Calculated properties

- In2GaPAs2 [Imm2]: MACE-MPA-0 (machine-learned potential) wavenumber of the lowest-lying optical phonon at the Brillouin zone centre (negative if imaginary) 57.28 cm^-1
- spinel CdIn₂O₄: r2SCAN Hill shear modulus 47.54 GPa, Hill-averaged Young's modulus 128.8 GPa, C11 188.2 GPa, C12 127.3 GPa, C44 64.12 GPa
- W2PtCuAl8 [P4/mmm]: r2SCAN DOS near EF (about ±0.4 eV) 0.166 states/eV per atom
- Mn₂Sb [P4/nmm, #129]: PBEsol (remark: not the ground state) V/N 15 Å^3/atom; vs experiment: volume 18.17 Å³/atom (diffraction)
- GaInSSe [R3m, #160]: PBE+D3(BJ) wavenumber of the lowest-lying optical phonon at the Brillouin zone centre (negative if imaginary) 49.87 cm^-1
- ZrSiO4 [I41/amd]: PBE (remark: doubtful: it includes the strain energy of another functional's geometry) formation energy -3.1 eV atom⁻¹; vs experiment: formation enthalpy -2024 kJ/mol (298 K, NIST-JANAF thermochemical tables)
- Bi₃SbTe₆ [Cm, #8], Zr at the Bi position (Zr_Bi) (site 1 of 3), site fraction 1/9: PET-OMat-S+D3(BJ) (machine-learned potential) ΔE_sub -1.3 eV
- AgMgN (010) [Pnma, #62], film 7.1 angstroms in thickness: PBEsol surface energy per unit area 1.2 J/m^2
- α-SSn (010) [Pnma, #62], film 8.0 angstroms in thickness: PBE electron affinity (EA) 4.0 eV; vs experiment: SSn (Pnma): electron affinity 3.65 eV (single crystal, 300 K, XPS and IPES)
- Ta3Nb3HgSn [R3]: SevenNet-l3i5 (machine-learned potential) polycrystalline transverse sound velocity 1.764 km s⁻¹, Debye temperature from elastic constants 223.1 K
- Mg₂O₁₂PbS₃ [P6₃/m, #176]: HSE06@PBE calculated largest energy gap near the Fermi level 5.552 eV, calculated energy separation between the highest filled and lowest empty states 5.552 eV
- CHf₂N₃Ti₂ [R3m, #160], Zr at the Hf position (Zr_Hf) (next to 6 N), 12.5% Zr doping: SCAN DOS near EF (about ±0.4 eV) 0.333 states/eV per atom
- SnGeTi2O8 [Pmmm]: rigid-ion Morse (force field) V/N 11 Å^3/atom
- Mo2WSe3Te3 [Cm]: LDA directionally averaged hole effective mass (harmonic mean) 1.325 m_e
- SeTeZn₂ [P2, #3]: PBE+D3(BJ) (remark: doubtful: it includes the strain energy of another functional's geometry) formation energy -0.4 eV atom⁻¹
- Mo₂S₆W [Cm, #8], two-dimensional (2D) nanosheet, 2-layer stack: PBE+D3(BJ) average nearest-neighbor distance 2.402 angstrom, thickness between the outermost atoms 9.181 angstrom, mean interlayer distance 6.038 angstrom
- Fe5Ni [Cmmm]: PBEsol unit cell dimension a 2.812 angstrom, b 3.921 angstrom, c-axis length 11.79 angstrom, density 8.633 g cm⁻³, average nearest-neighbor distance 2.410 angstrom, shortest interatomic distance 2.408 angstrom
- 2H-SnS2 [P-3m1], sheet, 2 layers: HSEsol calculated band gap Eg 2.3 eV; vs experiment: SnS2 (P-3m1): band gap 2.27 eV (monolayer)
- wurtzite AlN [P6₃mc, #186]: r2SCAN V/N 10 Å^3/atom; vs experiment: volume 10.43 Å³/atom (diffraction)
- HfO₈Zr₃ [Amm2, #38], neutral Hf on the Zr site (Hf_Zr) (site 1 of 2), calculated in a cell of 24 atoms: r2SCAN mean radial displacement of the defect's first coordination shell (positive outward) -0.024 angstrom, displacement d_max of the most displaced host atom 0.025 angstrom
- fcc Cu, neutral O at an interstitial site (Oᵢ), calculated in a cell of 27 atoms: PBE+U DOS near EF (about ±0.4 eV) 0.215 states/eV per atom
- Pt₂SiSn [Pmn2₁, #31]: r2SCAN DOS near EF (about ±0.2 eV) 0.265 states/eV per atom
- petříčekite (CuSe₂), (100)-oriented surface, film 5.1 angstroms in thickness: PBE average nearest-neighbor distance 2.380 angstrom, film thickness measured between the outermost atomic centers 4.543 angstrom, shortest interatomic distance 2.367 angstrom
- CoPbTh [P6̄2m, #189]: PET-OMat-S (machine-learned potential) V/N 22 Å^3/atom
- MgO₂Zn (112̄0) [R3̄m, #166], film 9.1 angstroms in thickness: PBE+D3(BJ) ionization potential (IP) 4.9 eV
- hexagonal Gd₂O₃ (0001) [P3̄m1, #164], film 5.8 angstroms in thickness: r2SCAN electron affinity (EA) 2.3 eV; vs experiment: Gd2O3 (Ia-3): electron affinity 2.5 eV
- Co₃W [Pmmm, #47]: PBEsol calculated band gap Eg 0.0 eV
- β-NOTa (001), film 7.7 angstroms in thickness: PBE average nearest-neighbor distance 1.957 angstrom, film thickness measured between the outermost atomic centers 7.330 angstrom, shortest interatomic distance 1.917 angstrom
- Ba₃Mo₄O₁₆Sr [P1, #1], neutral vacant O site (Va_O) (site 16 of 16), calculated in a cell of 24 atoms: PBEsol mean radial displacement of the defect's first coordination shell (positive outward) 0.074 angstrom, displacement d_max of the most displaced host atom 0.199 angstrom
- Al₁₀MoNb [R3̄, #148], neutral Mo on the Nb site (Mo_Nb), calculated in a cell of 48 atoms: SCAN DOS near EF (about ±0.4 eV) 0.207 states/eV per atom
- Fe, film, in (110) orientation,, film thickness ~10 Å: WC net spin moment 2.3 Bohr magnetons per atom
- fluorite-type H₂Sc [Fm3̄m, #225], O at the H position (O_H), 6.25% O doping: r2SCAN unit cell dimension a 4.806 angstrom, average distance from the dopant site to its 4 nearest neighbors 2.063 angstrom, volumetric strain based on volume per atom 2.182 %